First-principles data

When ordered Mg₀.₂₅Cd₀.₇₅S₀.₅Se₀.₅ (Amm2) (-2.4% (010) biaxial strain) is calculated with PBEsol, the effective mass of electrons is 0.12 m₀.
We ran PBE on Ga3AlP2Bi2 (Amm2) and found that its bulk modulus B0 is 51 GPa.
When CdZnTe2 (P-4m2) (+1.2% biaxial strain in the (110) plane) is calculated with r²SCAN (remark: without LO-TO splitting), the highest Γ-point phonon frequency is 167 cm-1.
When ordered Si₀.₅Sn₀.₅ (P6₃mc) is calculated with PBE, the volume per atom is 28.2 Å³ per atom.
We ran PET-OMat-S (machine-learned potential) on alpha-SnSe (Pnma) (remark: doubtful: it includes the strain energy of another functional's geometry) and found that its E_form is -0.44 eV/atom. Measurements on it find a formation enthalpy of -21.5 kcal/mol, or -0.466 eV/atom (298 K).
When Na₆CS (P6̄m2) is calculated with revTPSS, the N(E) within ~0.2 eV of EF is 0.210 states/eV per atom.
When 3R-TaSe2 (R3m) is calculated with LDA, the N(E) within ~0.2 eV of EF is 0.782 states/eV per atom, the average Fermi velocity is 2.835 10⁵ m/s, the free-carrier plasma energy averaged over all directions is 2.990 eV, the unscreened plasma energy in the basal plane is 3.457 eV, the c-axis Drude plasma frequency is 1.712 eV and the (ρλ)_avg over directions is 16.64 10⁻¹⁶ Ω m². When TaSe2 (P63/mmc) is measured, the plasma energy is 0.746 eV (single crystal, along c, polarised reflectivity) and the plasma energy is 0.746 eV (along c, from the spectral weight below 2,000 cm⁻¹, by infrared reflectivity, on a single crystal).
When ordered Mg₀.₅Cd₀.₅Ge₀.₅Si₀.₅O₃ (R3) is calculated with PBE0@PBE, the calculated Eg (direct) is 5.813 eV.
When mu-Ta₇Fe₆ ((0001)-plane biaxial strain: +1.6%, cell clamped out of plane) is calculated with CHGNet 0.3.0 (machine-learned potential), the elastic strain energy is 10.58 meV atom⁻¹ and the mean in-plane stress σ∥ (positive = tensile) is 6.909 GPa.
We ran GFN1-xTB (tight binding) on Si₂CGe (Pmn2₁) (+1.5% (001) biaxial strain) and found that its N(E) within ~0.2 eV of EF is 0.048 states/eV per atom, its elastic strain energy is 4.018 meV atom⁻¹ and its mean in-plane stress σ∥ (positive = tensile) is 2.650 GPa.
When ZrTi₂VC₄ (Pmmm) (-3.6% (001) biaxial strain) is calculated with PBE, the volume per atom is 10.1 Å³ per atom.
We ran LDA on thortveitite-type Sc₂Si₂O₇ and found that its directionally averaged hole effective mass (harmonic mean) is 3.162 m₀.